Compound; Space group; Method; Highest atomic fraction in aqueous or gaseous species (excluding O and H atoms) at pH 1 over the potential range −0.7 to 0.7 V [%]; Volume ratio of oxygen-containing solid products to the parent phase at its least stable potential between −0.7 and 0.7 V at pH 1; Maximum aqueous decomposition free energy ΔG_pbx between −0.7 and 0.7 V at pH 1 [eV/atom]
thallium gallium selenide; No. 140; a Pourbaix diagram (r2SCAN, with tabulated energies of ions and oxides); 100; 0.0; 0.76
cesium gold telluride (CsAu3Te2); No. 164; a Pourbaix diagram (r2SCAN+rVV10, with tabulated energies of ions and oxides); 50; 0.0; 0.70
TlHg2GaSe4; I222; a Pourbaix diagram (r2SCAN, with tabulated energies of ions and oxides); 75; 0.0; 0.39
TaSbO3; No. 216; a Pourbaix diagram (r2SCAN+D4, with tabulated energies of ions and oxides); 50; 0.0; 0.59
potassium praseodymium palladium oxide (KPrPdO3); No. 12; a Pourbaix diagram (r2SCAN, with tabulated energies of ions and oxides); 67; 0.0; 1.15
pyrochlore TlTaO3; -; a Pourbaix diagram (r2SCAN, with tabulated energies of ions and oxides); 50; 0.0; 0.22
defect pyrochlore thallium metaniobate; -; a Pourbaix diagram (r2SCAN, with tabulated energies of ions and oxides); 50; 0.0; 0.40